Calculated properties

AgYBaTe3 (No. 63) | HSE06 | computed minimum direct energy gap 1.68 eV | computed E_g^SOC 1.09 eV
anti-K2NiF4-type Bi2Ca4O | HSE06 | computed minimum direct energy gap 1.76 eV
SnAl2MgP4 (No. 82) | HSE06 | computed minimum direct energy gap 2.21 eV | computed E_g^SOC 2.15 eV
Li2PaBr6 (Pnnm) | HSE06 | computed minimum direct energy gap 3.37 eV | computed E_g^SOC 3.12 eV
AlBe3CuO5 (No. 166) | r²SCAN+U | computed minimum direct energy gap 3.35 eV
CdLiNaGeO4 (No. 7) | HSE06 | computed minimum direct energy gap 4.04 eV
SnIn2AcBa4O10 (No. 123) | r2SCAN | computed minimum direct energy gap 1.69 eV | computed E_g^SOC 0.10 eV
InBiBa2SeS4 (No. 36) | HSE06 | computed minimum direct energy gap 2.81 eV | computed E_g^SOC 2.02 eV
CsH (No. 221) | HSE06 | computed minimum direct energy gap 3.65 eV; vs observed: CsH (Fm-3m): band gap 4.4 eV (at zero pressure)
Ra3Ge4Se (No. 140) | HSE06 | computed minimum direct energy gap 1.18 eV | computed E_g^SOC 1.18 eV
InGaN2 (R3m) | HSE06 | computed minimum direct energy gap 1.28 eV | computed E_g^SOC 1.27 eV | density 6.59 g/cm^3 | energy above the convex hull of competing phases 129 meV atom⁻¹; vs observed: In0.5Ga0.5N (alloy, wurtzite, P63mc): band gap 1.75 eV (film, 295 K, optical absorption)
AcLaN2 (No. 25) | HSE06 | computed minimum direct energy gap 1.24 eV | computed E_g^SOC 0.87 eV
karrooite (Ti2MgO5) (No. 63) | HSE06 | computed minimum direct energy gap 4.58 eV | density 3.68 g/cm^3 | energy above the convex hull of competing phases -9 meV atom⁻¹; vs observed: band gap 3.4 eV (pseudobrookite), density 3.58 g/cm³
Sn9Ca4Te13 (No. 87) | HSE06 | computed minimum direct energy gap 1.00 eV | computed E_g^SOC 0.86 eV
ZnPbLi2S4 (No. 82) | HSE06 | computed minimum direct energy gap 2.18 eV
Ag2LiCs3TeS2 (No. 11) | HSE06+D3 | computed minimum direct energy gap 2.19 eV | computed E_g^SOC 2.09 eV | density 5.42 g/cm^3 | energy above the convex hull of competing phases 21 meV atom⁻¹